DFT results

r2SCAN+rVV10 run on indium telluride (InTe) [Fm-3m, No. 225], at T = 300 K (remark: metallic, and in good metals electrons carry most of the heat; the lattice part leaves out scattering by electrons, so may be too high) finished: κe at room temperature (Wiedemann–Franz, r2SCAN) = 30 W m-1 K-1, κ_lat = 3.5 W m-1 K-1, isotopically pure κph = 3.6 W m-1 K-1, lattice thermal conductivity κL for 100 nm grains = 3.0 W m-1 K-1, phonon thermal diffusivity = 2.6 mm²/s, volumetric specific heat at constant volume = 1.38 MJ/(m³ K), mode-heat-capacity-weighted average anharmonic linewidth as a percentage of frequency = 2.5; vs lab value: InTe (I4/mcm): thermal conductivity = 1 W/(m K) (300 K)
r2SCAN run on Mn3B4 [Immm], at 300 K (remark: metallic, and in good metals electrons carry most of the heat; the lattice part leaves out scattering by electrons, so may be too high) finished: Wiedemann–Franz estimate of the electron thermal conductivity in PBEsol at room temperature = 22 W m-1 K-1, κ_lat = 60 W m-1 K-1, isotopically pure κph = 61 W m-1 K-1, lattice thermal conductivity κL for 100 nm grains = 24 W m-1 K-1, phonon thermal diffusivity = 17 mm²/s, volumetric specific heat at constant volume = 3.45 MJ/(m³ K), mode-heat-capacity-weighted average anharmonic linewidth as a percentage of frequency = 0.57; vs lab value: thermal conductivity = 8.58 W/(m K)
r2SCAN run on cobalt nickel silicide (CoNiSi4) [P4/mmm, No. 123], at T = 300 K (remark: metallic, and in good metals electrons carry most of the heat; the lattice part leaves out scattering by electrons, so may be too high) finished: electron thermal conductivity ke at room temperature (WF law) = 120 W m-1 K-1, κ_lat = 38 W m-1 K-1, isotopically pure κph = 40 W m-1 K-1, lattice thermal conductivity κL for 100 nm grains = 24 W m-1 K-1, phonon thermal diffusivity = 14 mm²/s, volumetric specific heat at constant volume = 2.73 MJ/(m³ K), mode-heat-capacity-weighted average anharmonic linewidth as a percentage of frequency = 0.42
r2SCAN run on W-Rh compound WRh3 [P6_3/mmc, No. 194], at T = 300 K (remark: metallic, and in good metals electrons carry most of the heat; the lattice part leaves out scattering by electrons, so may be too high) finished: electron thermal conductivity ke at room temperature (WF law) = 34 W m-1 K-1, κ_lat = 15 W m-1 K-1, isotopically pure κph = 15 W m-1 K-1, lattice thermal conductivity κL for 100 nm grains = 11 W m-1 K-1, phonon thermal diffusivity = 5.3 mm²/s, volumetric specific heat at constant volume = 2.78 MJ/(m³ K), mode-heat-capacity-weighted average anharmonic linewidth as a percentage of frequency = 0.53
r2SCAN run on titanium oxide (Ti3O) [P-31c, No. 163], at T = 300 K (remark: metallic, and in good metals electrons carry most of the heat; the lattice part leaves out scattering by electrons, so may be too high) finished: Wiedemann–Franz estimate of the electron thermal conductivity in PBEsol at room temperature = 5.8 W m-1 K-1, lattice thermal conductivity along the a axis = 15 W m-1 K-1, κph ∥ b = 15 W m-1 K-1, lattice thermal conductivity along the c axis = 21 W m-1 K-1; vs lab value: Ti3O (phase not stated): thermal conductivity = 2.92 W/(m K) (300 to 1100 K)
r2SCAN+rVV10 run on Cu2GeTe3 [Imm2], at 300 K (remark: metallic, and in good metals electrons carry most of the heat; the lattice part leaves out scattering by electrons, so may be too high) finished: electronic thermal conductivity at room temperature from the Wiedemann–Franz law (PBEsol+SOC) = 9.8 W m-1 K-1, lattice thermal conductivity along the a axis = 9.8 W m-1 K-1, κph ∥ b = 10 W m-1 K-1, lattice thermal conductivity along the c axis = 9.4 W m-1 K-1; vs lab value: Cu2GeTe3 (phase not stated): thermal conductivity = 13 W/(m K) (polycrystal, 298 K), thermal conductivity = 0.13 W/(cm K) (300 K, with excess Ge)
r2SCAN run on Ti5Al2C3 MAX phase, at T = 300 K (remark: metallic, and in good metals electrons carry most of the heat; the lattice part leaves out scattering by electrons, so may be too high) finished: electron thermal conductivity ke at room temperature (WF law) = 46 W m-1 K-1, lattice thermal conductivity along the a axis = 36 W m-1 K-1, κph ∥ b = 36 W m-1 K-1, lattice thermal conductivity along the c axis = 13 W m-1 K-1
r2SCAN run on hexagonal MgB2, at T = 300 K (remark: metallic, and in good metals electrons carry most of the heat; the lattice part leaves out scattering by electrons, so may be too high) finished: electron thermal conductivity ke at room temperature (WF law) = 110 W m-1 K-1, κ_lat = 50 W m-1 K-1, isotopically pure κph = 61 W m-1 K-1, lattice thermal conductivity κL for 100 nm grains = 31 W m-1 K-1, phonon thermal diffusivity = 18 mm²/s, volumetric specific heat at constant volume = 2.80 MJ/(m³ K), mode-heat-capacity-weighted average anharmonic linewidth as a percentage of frequency = 0.55
r2SCAN run on Hf [P6/mmm], at 300 K (remark: metallic, and in good metals electrons carry most of the heat; the lattice part leaves out scattering by electrons, so may be too high) finished: electron thermal conductivity ke at room temperature (WF law) = 20 W m-1 K-1, κ_lat = 9.9 W m-1 K-1, isotopically pure κph = 10 W m-1 K-1, lattice thermal conductivity κL for 100 nm grains = 6.9 W m-1 K-1, phonon thermal diffusivity = 5.4 mm²/s, volumetric specific heat at constant volume = 1.84 MJ/(m³ K), mode-heat-capacity-weighted average anharmonic linewidth as a percentage of frequency = 1.4; vs lab value: Hf (hcp, P63/mmc): thermal conductivity = 0.223 W/(cm K) (323 K)
r2SCAN run on epsilon-Cu3Sn [Pmmn, No. 59], at T = 300 K (remark: metallic, and in good metals electrons carry most of the heat; the lattice part leaves out scattering by electrons, so may be too high) finished: electron thermal conductivity ke at room temperature (WF law) = 120 W m-1 K-1, lattice thermal conductivity along the a axis = 2.4 W m-1 K-1, κph ∥ b = 1.8 W m-1 K-1, lattice thermal conductivity along the c axis = 1.5 W m-1 K-1; vs lab value: thermal conductivity = 70.4 W/(m K) (orthorhombic Cu3Ti type)
r2SCAN run on B2 NiAl [Pm-3m, No. 221], at T = 300 K (remark: metallic, and in good metals electrons carry most of the heat; the lattice part leaves out scattering by electrons, so may be too high) finished: electron thermal conductivity ke at room temperature (WF law) = 130 W m-1 K-1, κ_lat = 19 W m-1 K-1, isotopically pure κph = 19 W m-1 K-1, lattice thermal conductivity κL for 100 nm grains = 12 W m-1 K-1, phonon thermal diffusivity = 5.9 mm²/s, volumetric specific heat at constant volume = 3.13 MJ/(m³ K), mode-heat-capacity-weighted average anharmonic linewidth as a percentage of frequency = 1.4; vs lab value: thermal conductivity = 76 W/(m K) (B2, 298 K)
r2SCAN run on platinum selenide (Pt5Se4) [P2_1/c, No. 14], at T = 300 K (remark: metallic, and in good metals electrons carry most of the heat; the lattice part leaves out scattering by electrons, so may be too high) finished: Wiedemann–Franz estimate of the electron thermal conductivity in PBEsol at room temperature = 33 W m-1 K-1, κ_lat = 8.9 W m-1 K-1, isotopically pure κph = 9.0 W m-1 K-1, lattice thermal conductivity κL for 100 nm grains = 5.1 W m-1 K-1, phonon thermal diffusivity = 4.3 mm²/s, volumetric specific heat at constant volume = 2.09 MJ/(m³ K), mode-heat-capacity-weighted average anharmonic linewidth as a percentage of frequency = 0.46
r2SCAN run on C54-TiSi2, at T = 300 K (remark: metallic, and in good metals electrons carry most of the heat; the lattice part leaves out scattering by electrons, so may be too high) finished: electron thermal conductivity ke at room temperature (WF law) = 66 W m-1 K-1, κ_lat = 31 W m-1 K-1, isotopically pure κph = 35 W m-1 K-1, lattice thermal conductivity κL for 100 nm grains = 20 W m-1 K-1, phonon thermal diffusivity = 12 mm²/s, volumetric specific heat at constant volume = 2.54 MJ/(m³ K), mode-heat-capacity-weighted average anharmonic linewidth as a percentage of frequency = 0.32; vs lab value: thermal conductivity = 46 W/(m K) (298 K)
r2SCAN run on niobium silicide (Nb3Si2) [P4/mbm, No. 127], at T = 300 K (remark: metallic, and in good metals electrons carry most of the heat; the lattice part leaves out scattering by electrons, so may be too high) finished: electron thermal conductivity ke at room temperature (WF law) = 16 W m-1 K-1, lattice thermal conductivity along the a axis = 18 W m-1 K-1, κph ∥ b = 18 W m-1 K-1, lattice thermal conductivity along the c axis = 25 W m-1 K-1
r2SCAN+rVV10 run on In3Se4 [R-3m], at 300 K (remark: metallic, and in good metals electrons carry most of the heat; the lattice part leaves out scattering by electrons, so may be too high) finished: κe at room temperature (Wiedemann–Franz, r2SCAN) = 7.4 W m-1 K-1, lattice thermal conductivity along the a axis = 1.1 W m-1 K-1, κph ∥ b = 1.1 W m-1 K-1, lattice thermal conductivity along the c axis = 0.48 W m-1 K-1
r2SCAN run on TiGeSi [C2/c, No. 15], at T = 300 K (remark: metallic, and in good metals electrons carry most of the heat; the lattice part leaves out scattering by electrons, so may be too high) finished: electron thermal conductivity ke at room temperature (WF law) = 55 W m-1 K-1, κ_lat = 12 W m-1 K-1, isotopically pure κph = 12 W m-1 K-1, lattice thermal conductivity κL for 100 nm grains = 7.2 W m-1 K-1, phonon thermal diffusivity = 4.6 mm²/s, volumetric specific heat at constant volume = 2.50 MJ/(m³ K), mode-heat-capacity-weighted average anharmonic linewidth as a percentage of frequency = 0.76
r2SCAN run on niobium boride (Nb5B6) [Cmmm, No. 65], at T = 300 K (remark: metallic, and in good metals electrons carry most of the heat; the lattice part leaves out scattering by electrons, so may be too high) finished: electron thermal conductivity ke at room temperature (WF law) = 59 W m-1 K-1, lattice thermal conductivity along the a axis = 120 W m-1 K-1, κph ∥ b = 70 W m-1 K-1, lattice thermal conductivity along the c axis = 130 W m-1 K-1
r2SCAN run on Ti4CN3 [Pm-3m, No. 221], at T = 300 K (remark: metallic, and in good metals electrons carry most of the heat; the lattice part leaves out scattering by electrons, so may be too high) finished: electron thermal conductivity ke at room temperature (WF law) = 43 W m-1 K-1, κ_lat = 41 W m-1 K-1, isotopically pure κph = 44 W m-1 K-1, lattice thermal conductivity κL for 100 nm grains = 19 W m-1 K-1, phonon thermal diffusivity = 13 mm²/s, volumetric specific heat at constant volume = 3.10 MJ/(m³ K), mode-heat-capacity-weighted average anharmonic linewidth as a percentage of frequency = 0.95
r2SCAN run on ordered TiGe0.75Si0.25 [P2_1/m, No. 11], at T = 300 K (remark: metallic, and in good metals electrons carry most of the heat; the lattice part leaves out scattering by electrons, so may be too high) finished: electron thermal conductivity ke at room temperature (WF law) = 24 W m-1 K-1, lattice thermal conductivity along the a axis = 13 W m-1 K-1, κph ∥ b = 16 W m-1 K-1, lattice thermal conductivity along the c axis = 12 W m-1 K-1
r2SCAN run on orthorhombic RuB2, at T = 300 K (remark: metallic, and in good metals electrons carry most of the heat; the lattice part leaves out scattering by electrons, so may be too high) finished: electron thermal conductivity ke at room temperature (WF law) = 26 W m-1 K-1, lattice thermal conductivity along the a axis = 60 W m-1 K-1, κph ∥ b = 34 W m-1 K-1, lattice thermal conductivity along the c axis = 32 W m-1 K-1
r2SCAN run on tetragonal Ta [P4_2/mnm, No. 136], at T = 300 K (remark: metallic, and in good metals electrons carry most of the heat; the lattice part leaves out scattering by electrons, so may be too high) finished: electron thermal conductivity ke at room temperature (WF law) = 3.7 W m-1 K-1, κ_lat = 8.5 W m-1 K-1, isotopically pure κph = 8.5 W m-1 K-1, lattice thermal conductivity κL for 100 nm grains = 5.4 W m-1 K-1, phonon thermal diffusivity = 3.9 mm²/s, volumetric specific heat at constant volume = 2.17 MJ/(m³ K), mode-heat-capacity-weighted average anharmonic linewidth as a percentage of frequency = 0.38; vs lab value: Ta (bcc, Im-3m): thermal conductivity = 54.4 W/(m K) (293 K)
r2SCAN run on tantalum germanide (TaGe2) [P6_222, No. 180], at T = 300 K (remark: metallic, and in good metals electrons carry most of the heat; the lattice part leaves out scattering by electrons, so may be too high) finished: electron thermal conductivity ke at room temperature (WF law) = 17 W m-1 K-1, lattice thermal conductivity along the a axis = 7.8 W m-1 K-1, κph ∥ b = 7.8 W m-1 K-1, lattice thermal conductivity along the c axis = 11 W m-1 K-1; vs lab value: thermal conductivity = 0.35 W/(cm K) (CrSi2 type, 298 K)
r2SCAN run on Pd-Sn compound PdSn4 [Ccce, No. 68], at T = 300 K (remark: metallic, and in good metals electrons carry most of the heat; the lattice part leaves out scattering by electrons, so may be too high) finished: Wiedemann–Franz estimate of the electron thermal conductivity in PBEsol at room temperature = 32 W m-1 K-1, lattice thermal conductivity along the a axis = 2.0 W m-1 K-1, κph ∥ b = 0.98 W m-1 K-1, lattice thermal conductivity along the c axis = 1.7 W m-1 K-1
r2SCAN run on Co [Fm-3m], at 300 K (remark: metallic, and in good metals electrons carry most of the heat; the lattice part leaves out scattering by electrons, so may be too high) finished: Wiedemann–Franz estimate of the electron thermal conductivity in PBEsol at room temperature = 350 W m-1 K-1, κ_lat = 58 W m-1 K-1, isotopically pure κph = 58 W m-1 K-1, lattice thermal conductivity κL for 100 nm grains = 42 W m-1 K-1, phonon thermal diffusivity = 16 mm²/s, volumetric specific heat at constant volume = 3.51 MJ/(m³ K), mode-heat-capacity-weighted average anharmonic linewidth as a percentage of frequency = 0.58; vs lab value: Co (P63/mmc): thermal conductivity = 100 W/(m K) (300 K)